DFT results

The (100) face of Ga$_2$Al$_3$P$_2$As$_3$ (space group Imm2, no. 44) (4.0 Å thick film) was studied in PBE, where its specific surface energy equals 0.6 J/m2.
Al$_7$GaP$_2$As$_6$ (space group Imm2, no. 44) was studied in PET-OMAD-S (machine-learned potential), where its V/N equals 22 Å^3/atom.
The (100) face of PtNiSi$_2$ (space group Pmn2$_1$, no. 31) (6.9 Å thick film) was studied in LDA, where its average nearest-neighbor distance equals 2.287 Å, its film thickness (nucleus to nucleus) equals 5.226 Å and its minimum interatomic distance equals 2.211 Å.
Within HSE06@PBE, MgSiO3 (space group C2/m) is found to have a calculated E$_{gap}$ of 6.6 eV. In experiments on MgSiO3 (enstatite, Pbca), the band gap is 8.8 eV (300 K, normal-incidence specular reflectance).
The (110) face of fcc Ca (space group Fm$\bar{3}$m, no. 225) (9.8 Å thick film) was studied in PBE, where its E$_{vac}$ − E$_F$ equals 2.8 eV. Experiment gives Ca (Fm-3m) a work function of 2.76 eV (mean of several measurements).
Neutral V$_{Sc}$ in ScAlCTe (space group R3m, no. 160) (supercell size: 28 atoms) was studied in PBEsol, where its average outward movement of the atoms coordinating the defect site equals 0.671 Å and its max. displacement of host atoms equals 0.687 Å.
Within r2SCAN, MgZnO$_2$ (space group R3m, no. 160) is found to have a calculated E$_g$ (direct) of 1.991 eV. When MgZnO2 (alloy, P63mc) is measured, the band gap is 4.5 eV (film).
The (11$\bar{2}$0) face of KCaCO$_3$F (space group P$\bar{6}$m2, no. 187) (10.3 Å thick film) was studied in HSE06, where its calculated E$_{gap}$ equals 5.5 eV.
A (100)-oriented film of TaWMo (thickness: approx. 8 Å, indexing: ordered cell, substitution: Re for outermost Mo) was studied in LDA, where its DOS near E$_F$ (about ±0.2 eV) equals 0.993 states/eV per atom.
Within RPBE, Co5ZnO8 (space group F-43m) is found to have a total magnetic moment per atom of 0.2 μ_B/atom.
gamma-InSe (space group R3m, no. 160) was studied in PBE+D3(BJ), where its electron effective mass m* equals 0.06 m_0. Experimentally, it has an electron mass of 0.138 m_e (gamma polytype, rhombohedral, in the basal plane, cyclotron mass measurement).
Within PBE, Al$_{Zn}$ (site 2 of 3) in CdZn$_3$O$_4$ (space group Pm, no. 6) (1 in every 12, with -1.5% equibiaxial strain parallel to (001) in the ordered crystal's frame) is found to have a length of lattice vector a of 5.370 Å, a unit-cell parameter b of 3.305 Å, a lattice parameter c of 5.943 Å, an average of the 4 shortest interatomic distances from the doping site of 1.803 Å and a relative change in volume per atom of -0.173 %.
Within PBE, Zn$_{Fe}$ in Fe$_2$Co$_3$ (space group I4/mmm, no. 139) (with 10% zinc) is found to have a DOS near E$_F$ (about ±0.4 eV) of 0.785 states/eV per atom, an electron spin polarization in an energy window around E$_F$ of -57.38 %, a net spin magnetic moment per cell of 49 μB and a maximum local spin moment of 2.720 μB.
Within LDA, Ga$_{Si}$ in Cd$_2$GeSiO$_6$ (space group R3, no. 146) (substitution level 1/4) is found to have a net spin magnetic moment per cell of 0.999 μB and a maximum local spin moment of 0.065 μB.
Within PBEsol, the (010) surface of Ta2O5 (space group Cmmm) (13.0 Å film) is found to have a specific surface energy of 0.7 J/m2.
Within PBE0@PBE, the (11$\bar{2}$0) face of CdZnS$_2$ (space group P3m1, no. 156) (7.9 Å thick film) is found to have a calculated E$_{gap}$ of 4.0 eV.